First-principles data

- PtCoO2 in R-3m, Cd substituting for Co, 1 in 7: HSE (remark: doubtful) density of states within about 0.4 eV of the Fermi energy 0.093 states/eV per atom
- titanium monotelluride (TiTe) in P4/nmm, no. 129, neutral N_i, 32-site supercell: HSE06+D3(BJ) density of states within about 0.4 eV of the Fermi energy 0.440 states/eV per atom
- Cu3Au-type Ir3Ti, Pt_Ti, 1 out of 8: optB88-vdW density of states within about 0.4 eV of the Fermi energy 0.770 states/eV per atom
- In2PtY6 in P-62m, no. 189, Zr_Y (14-fold site), 1 out of 18: r²SCAN+SOC density of states within about 0.4 eV of the Fermi energy 1.196 states/eV per atom
- Al3BN2P2 in P3m1, no. 156, neutral O_i, 32-site supercell: r²SCAN+rVV10 density of states within about 0.4 eV of the Fermi energy 0.072 states/eV per atom
- Cu4Ni2Pt in R3m, no. 160, Co_Cu (next to 6 Cu, 3 Ni and 3 Pt), 25% Co doping: GGA-PBEsol density of states within about 0.4 eV of the Fermi energy 0.882 states/eV per atom, largest single-site spin moment (m_max) 1.793 Bohr magnetons
- SnFe5 in P2/m, no. 10: r²SCAN density of states within about 0.4 eV of the Fermi energy 0.628 states/eV per atom, spin polarization near E_F -41.84 %, largest single-site spin moment (m_max) 2.732 Bohr magnetons
- Hf6O in R-3, no. 148, vanadium on the Hf site, 1 out of 24: r²SCAN+SOC density of states within about 0.4 eV of the Fermi energy 0.601 states/eV per atom
- Ag2Sr3 in R-3, no. 148, neutral Ag_Sr (4-fold site), 30-site supercell: GGA-PBEsol density of states within about 0.4 eV of the Fermi energy 0.688 states/eV per atom
- CuPd2CoO in P4/mmm, no. 123: GGA-PBEsol density of states within about 0.4 eV of the Fermi energy 0.874 states/eV per atom, spin polarization near E_F -51.44 %, largest single-site spin moment (m_max) 1.234 Bohr magnetons
- Sc4ZrN4 in I4/m, In substituting for Sc, 1 in 16: r²SCAN+SOC density of states within about 0.4 eV of the Fermi energy 0.345 states/eV per atom
- YbHg2 in P6/mmm: GGA-PBEsol (remark: doubtful: the average over energy may be far from the value at the Fermi level itself, and can even change the other way) density of states within about 0.4 eV of the Fermi energy 3.961 states/eV per atom
- WCa3N3 in P6_3/m, no. 176, P_N, 1 out of 12: GGA-PBEsol density of states within about 0.4 eV of the Fermi energy 0.457 states/eV per atom
- Pt2CoNiAl6 in Pm: r²SCAN density of states within about 0.4 eV of the Fermi energy 0.332 states/eV per atom, excess enthalpy over a mechanical mixture of P21/m PtNiAl3 and P21/m PtCoAl3 -4.963 meV/atom
- In3Sr7O2 in P2/m, no. 10, Bi_In (next to 2 In and 10 Sr), 1 out of 6: r²SCAN density of states within about 0.4 eV of the Fermi energy 0.387 states/eV per atom
- Nb5Se4 in I4/m, no. 87: DFT-LDA density of states within about 0.4 eV of the Fermi energy 0.567 states/eV per atom
- Ta8Ag in I4/mmm, Li substituting for Ag, 1 in 5: GGA-PBEsol density of states within about 0.4 eV of the Fermi energy 0.914 states/eV per atom
- TaMo3S6Se2 in P-6m2, neutral Se vacancy, 48-atom cell: GFN1-xTB (tight binding) (remark: doubtful: it relaxed to a cell whose proportions differ from the given one's by over 8%) density of states within about 0.4 eV of the Fermi energy 0.260 states/eV per atom
- Ti3CuZn2 in P4/mmm, neutral H interstitial, 24-atom cell: optB88-vdW density of states within about 0.4 eV of the Fermi energy 1.067 states/eV per atom
- Pd3Pt2 in I4/mmm, no. 139: GGA-PBEsol density of states within about 0.4 eV of the Fermi energy 1.622 states/eV per atom
- Ba2SrCr2O8 in R3m, neutral Ba vacancy (6-fold site), 26-atom cell: r²SCAN density of states within about 0.4 eV of the Fermi energy 0.273 states/eV per atom, spin polarization near E_F 80.53 %, total magnetization of the cell 2 Bohr magnetons, largest single-site spin moment (m_max) 0.849 Bohr magnetons
- A15 Mo3Ge, In_Ge, 1 out of 8: optPBE-vdW (remark: doubtful: the average over energy may be far from the value at the Fermi level itself, and can even change the other way) density of states within about 0.4 eV of the Fermi energy 0.539 states/eV per atom
- FeYSi in P4/nmm, no. 129, La_Y, 1 out of 8: vdW-DF-C09 density of states within about 0.4 eV of the Fermi energy 0.869 states/eV per atom
- La4GeAs2 in I-42d, no. 122, Pb_Ge, 1 out of 4: r²SCAN density of states within about 0.4 eV of the Fermi energy 0.769 states/eV per atom
- Al5Co2Ti in I4/mmm, no. 139, neutral Co_Al (12-fold site), 32-site supercell: vdW-DF2 density of states within about 0.4 eV of the Fermi energy 0.607 states/eV per atom, spin polarization near E_F -4.69 %, total magnetization of the cell 0.964 Bohr magnetons, largest single-site spin moment (m_max) 0.997 Bohr magnetons
- Rh5VSc2B2 in P4/mbm, no. 127, Zr_V, 1 out of 4: r²SCAN density of states within about 0.4 eV of the Fermi energy 0.375 states/eV per atom, spin polarization near E_F 31.68 %, largest single-site spin moment (m_max) 1.579 Bohr magnetons
- Zr4GeP2 in P21/m, neutral Zr vacancy (next to 4 P), 28-atom cell: r²SCAN+rVV10 density of states within about 0.4 eV of the Fermi energy 0.461 states/eV per atom
- D03 triiron silicide: HSE density of states within about 0.4 eV of the Fermi energy 0.584 states/eV per atom, spin polarization near E_F -61.15 %, largest single-site spin moment (m_max) 2.918 Bohr magnetons [expt.: ordered moment = 1.35 μB (DO3 ordered, for Fe, polarized neutron diffraction)]
- Fe6B2Si in Immm, no. 71: r²SCAN+rVV10 density of states within about 0.4 eV of the Fermi energy 0.591 states/eV per atom, spin polarization near E_F -35.74 %, largest single-site spin moment (m_max) 2.562 Bohr magnetons
- Ru3Ta in P6_3/mmc, no. 194, neutral V_Ta, 24-site supercell: optB88-vdW density of states within about 0.4 eV of the Fermi energy 1.131 states/eV per atom
- NpAu2Si2 in I4/mmm: HSE density of states within about 0.4 eV of the Fermi energy 0.203 states/eV per atom, spin polarization near E_F 3.17 %, largest single-site spin moment (m_max) 3.792 Bohr magnetons
- HfPd5Zn in P4/mmm: r²SCAN+SOC density of states within about 0.4 eV of the Fermi energy 0.486 states/eV per atom